Computed values

Crystal, Symmetry, Case, Theory, Remark, Result, experiment
PNbO4, #65, -, SevenNet-l3i5 (machine-learned potential), -, shear modulus (Hill average) 100.5 GPa; Young's modulus (Hill average) 270.4 GPa, -
Ga2AlNAs2, I-4m2, -, PET-MAD-S 1.6 (machine-learned potential), -, shear modulus (Hill average) 51.82 GPa; Young's modulus (Hill average) 130.7 GPa; elastic constant C11 170.8 GPa; elastic constant C12 39.06 GPa; elastic constant C13 65.14 GPa; elastic constant C33 141.4 GPa, -
RhAl3N, #221, -, PET-OMat-S (machine-learned potential), -, shear modulus (Hill average) 46.21 GPa; Young's modulus (Hill average) 127.6 GPa; elastic constant C11 214.7 GPa; elastic constant C12 158.7 GPa; elastic constant C44 64.65 GPa; Poisson's ratio (Hill average) 0.380, -
α-Sn, Fd-3m, -, GGA-PBEsol, -, shear modulus (Hill average) 22.01 GPa; Young's modulus (Hill average) 56.32 GPa; elastic constant C11 63.29 GPa; elastic constant C12 32.14 GPa; elastic constant C44 27.75 GPa; Poisson's ratio (Hill average) 0.279, "C11 69 GPa (gray tin, 300 K), C12 29 GPa (diamond), C44 36.2 GPa (semiconducting form); Sn (I41/amd): Young's modulus 50 GPa, Poisson's ratio 0.36; Sn (β (tetragonal), I41/amd): shear modulus 20.6 GPa"
Al4CuIr, #123, -, PET-OMAD-S (machine-learned potential), -, shear modulus (Hill average) 51.75 GPa; Young's modulus (Hill average) 135.5 GPa; elastic constant C11 198.6 GPa; elastic constant C12 47.73 GPa; elastic constant C13 90.47 GPa; elastic constant C33 222.7 GPa, -
Cu2CaBaSi2, #25, -, PET-MAD-S 1.6 (machine-learned potential), -, shear modulus (Hill average) 25.59 GPa; Young's modulus (Hill average) 66.87 GPa, -
wurtzite ZnS, -, -, Stillinger-Weber (force field), -, shear modulus (Hill average) 22.23 GPa; Young's modulus (Hill average) 61.01 GPa; elastic constant C11 111.0 GPa; elastic constant C12 64.79 GPa; elastic constant C13 63.17 GPa; elastic constant C33 111.5 GPa, "shear modulus 33.3 GPa (single crystal), Young's modulus 87.3 GPa (single crystal), C11 122 GPa (single crystal, ultrasonic), C12 60 GPa (wurtzite (2H), single crystal, 298 K), C13 50.9 GPa, C33 140.8 GPa"
CdV3N, #221, -, SevenNet-0 (machine-learned potential), -, shear modulus (Hill average) 62.05 GPa; Young's modulus (Hill average) 169.6 GPa; elastic constant C11 340.6 GPa; elastic constant C12 146.9 GPa; elastic constant C44 45.71 GPa; Poisson's ratio (Hill average) 0.366, -
α-CaF2, -, -, PET-MAD-S 1.6 (machine-learned potential), -, shear modulus (Hill average) 33.04 GPa; Young's modulus (Hill average) 87.80 GPa; elastic constant C11 148.6 GPa; elastic constant C12 53.87 GPa; elastic constant C44 25.88 GPa, "shear modulus 42.6 GPa (298 K, Hill average of single-crystal elastic constants, ultrasonic), Young's modulus 110 GPa (295.5 K, Hill average of single-crystal constants), C11 164 GPa (fluorite, single crystal), C12 43.98 GPa (single crystal, 298 K), C44 34.7 GPa (cubic, single crystal, 298 K)"
rock-salt GaP, #225, -, SevenNet-l3i5 (machine-learned potential), -, shear modulus (Hill average) 41.85 GPa; Young's modulus (Hill average) 107.3 GPa; elastic constant C11 177.2 GPa; elastic constant C12 34.11 GPa; elastic constant C44 28.79 GPa, "GaP (F-43m): shear modulus 56.5 GPa, Young's modulus 140 GPa"
InScN2, #123, -, GGA-PBE, -, shear modulus (Hill average) 111.5 GPa; Young's modulus (Hill average) 276.6 GPa; elastic constant C11 354.3 GPa; elastic constant C12 66.85 GPa; elastic constant C13 120.1 GPa, -
HfTiGe2, Pmma, -, PET-OMAD-S (machine-learned potential), -, shear modulus (Hill average) 46.63 GPa; Young's modulus (Hill average) 124.1 GPa, -
Cu3CdS2Se2, #156, at a pressure of 8 GPa, MACE-MPA-0 (machine-learned potential), -, shear modulus (Hill average) 8.01 GPa; Young's modulus (Hill average) 23.38 GPa; elastic constant C11 104.2 GPa; elastic constant C12 95.49 GPa; elastic constant C13 86.57 GPa; elastic constant C33 135.8 GPa, -
TaMo7N8, P3m1, -, MACE-MPA-0 (machine-learned potential), -, shear modulus (Hill average) 164.5 GPa; Young's modulus (Hill average) 430.0 GPa; elastic constant C11 523.6 GPa; elastic constant C12 221.0 GPa; elastic constant C13 291.0 GPa; elastic constant C33 776.5 GPa, -
Zr2SrBaO6, #25, -, MACE-MPA-0 (machine-learned potential), -, shear modulus (Hill average) 73.69 GPa; Young's modulus (Hill average) 188.6 GPa; Poisson's ratio (Hill average) 0.280; longitudinal speed of sound in a polycrystal 6.604 km/s; transverse speed of sound in a polycrystal 3.653 km/s; elastic Debye temperature 489.8 K, -
rutile-type CoF2, -, -, SevenNet-l3i5 (machine-learned potential), -, shear modulus (Hill average) 25.60 GPa; Young's modulus (Hill average) 70.41 GPa; Poisson's ratio (Hill average) 0.375; longitudinal speed of sound in a polycrystal 5.382 km/s; transverse speed of sound in a polycrystal 2.408 km/s; elastic Debye temperature 351.8 K, "shear modulus 37.71 GPa (rutile, 298 K, Hill average from single-crystal elastic constants, ultrasonic pulse), Poisson's ratio 0.347 (rutile, 298 K, Hill average from single-crystal elastic constants, ultrasonic pulse), longitudinal speed of sound 5.438 km/s (rutile, 298 K, isotropic Hill average from single-crystal elastic constants, resonance), transverse speed of sound 2.92 km/s (rutile, polycrystal), Debye temperature 422.5 K (rutile, 298 K, from elastic constants, from Hill average sound velocities at room temperature, ultrasonic pulse)"
SnAu2Ag, #25, -, MACE-MPA-0 (machine-learned potential), -, shear modulus (Hill average) 11.03 GPa; Young's modulus (Hill average) 31.67 GPa; Poisson's ratio (Hill average) 0.435; longitudinal speed of sound in a polycrystal 2.701 km/s; transverse speed of sound in a polycrystal 0.917 km/s; elastic Debye temperature 115.1 K, -
Sn2CaBaO6, #225, constrained to the BaCaTi2O6 lattice, GGA-PBEsol, -, shear modulus (Hill average) 127.6 GPa; Young's modulus (Hill average) 330.1 GPa; elastic constant C11 499.6 GPa; elastic constant C12 150.3 GPa; elastic constant C44 103.2 GPa, -
CrSi2, #139, -, GGA-PBE, -, shear modulus (Hill average) 170.9 GPa; Young's modulus (Hill average) 396.9 GPa; energy relative to the P6422 structure -12.85 meV/atom; Poisson's ratio (Hill average) 0.161; longitudinal speed of sound in a polycrystal 9.173 km/s; transverse speed of sound in a polycrystal 5.829 km/s, "CrSi2 (P6222): shear modulus 153.3 GPa (single crystal), Young's modulus 354.6 GPa, Poisson's ratio 0.18"
BiInAuNi3, #156, -, PET-OMat-S (machine-learned potential), -, shear modulus (Hill average) 23.65 GPa; Young's modulus (Hill average) 66.42 GPa; elastic constant C11 156.9 GPa; elastic constant C12 107.6 GPa; elastic constant C13 86.05 GPa; elastic constant C33 168.6 GPa, -
BiAuCs2I6, #123, -, MACE-MPA-0 (machine-learned potential), -, shear modulus (Hill average) 7.04 GPa; Young's modulus (Hill average) 18.26 GPa; elastic constant C11 43.51 GPa; elastic constant C12 10.63 GPa; elastic constant C13 8.93 GPa; elastic constant C33 13.28 GPa, -
Zn2Mn3Cr3C2, #99, -, MACE-MPA-0 (machine-learned potential), -, shear modulus (Hill average) 82.53 GPa; Young's modulus (Hill average) 208.9 GPa; elastic constant C11 260.1 GPa; elastic constant C12 91.73 GPa; elastic constant C13 90.97 GPa; elastic constant C33 270.3 GPa, -
KMgBi, P4/nmm, -, PET-OMat-S (machine-learned potential), -, shear modulus (Hill average) 11.88 GPa; Young's modulus (Hill average) 29.50 GPa; elastic constant C11 42.74 GPa; elastic constant C12 8.56 GPa; elastic constant C13 10.79 GPa; elastic constant C33 27.94 GPa, -
Al3CuAg, #8, -, EAM (force field), doubtful: it relaxed to a cell whose proportions differ from the given one's by over 8%, shear modulus (Hill average) 36.21 GPa; Young's modulus (Hill average) 98.12 GPa; Poisson's ratio (Hill average) 0.355; longitudinal speed of sound in a polycrystal 5.515 km/s; transverse speed of sound in a polycrystal 2.616 km/s; elastic Debye temperature 348.9 K, -
t-HfO2, -, -, GGA-PBEsol, doubtful, shear modulus (Hill average) 77.91 GPa; Young's modulus (Hill average) 207.7 GPa, "HfO2 (P21/c): shear modulus 109.2 GPa (powder, sonic resonance at room temperature); HfO2 (phase not stated): Young's modulus 220 GPa"
TiHfSi4, #38, -, SevenNet-0 (machine-learned potential), -, shear modulus (Hill average) 45.16 GPa; Young's modulus (Hill average) 121.5 GPa, -
GaAlAs2, P3m1, -, GGA-PBEsol, -, shear modulus (Hill average) 40.00 GPa; Young's modulus (Hill average) 101.0 GPa; energy relative to the Pmc21 structure -2.25 meV/atom, -
NbTaN2, #7, -, PET-OMAD-S (machine-learned potential), -, shear modulus (Hill average) 194.1 GPa; Young's modulus (Hill average) 480.8 GPa; Poisson's ratio (Hill average) 0.238; longitudinal speed of sound in a polycrystal 6.938 km/s; transverse speed of sound in a polycrystal 4.066 km/s; elastic Debye temperature 609.6 K, -
Cd10SSe9, #8, -, SevenNet-0 (machine-learned potential), -, shear modulus (Hill average) 13.23 GPa; Young's modulus (Hill average) 36.17 GPa, -
TiSrO3, #221, constrained to the SrHfO3 lattice, GGA-PBE, -, shear modulus (Hill average) 65.98 GPa; Young's modulus (Hill average) 154.3 GPa; elastic constant C11 138.9 GPa; elastic constant C12 47.16 GPa; elastic constant C44 84.15 GPa, "unstrained TiSrO3 (Pm-3m): Young's modulus 267 GPa; unstrained TiSrO3 (cubic perovskite, Pm-3m): shear modulus 117 GPa, C44 122 GPa; unstrained TiSrO3 (cubic, Pm-3m): C11 318 GPa (single crystal, 298 K), C12 105 GPa"
2H-WSe2, -, -, rev-vdW-DF2, -, shear modulus (Hill average) 37.75 GPa; Young's modulus (Hill average) 90.71 GPa; elastic constant C11 191.6 GPa; elastic constant C12 38.11 GPa; elastic constant C13 11.50 GPa, WSe2 (P63/mmc): Young's modulus 258.6 GPa (monolayer)
AlTa3C4, #65, -, MACE-MPA-0 (machine-learned potential), -, shear modulus (Hill average) 167.1 GPa; Young's modulus (Hill average) 426.9 GPa, -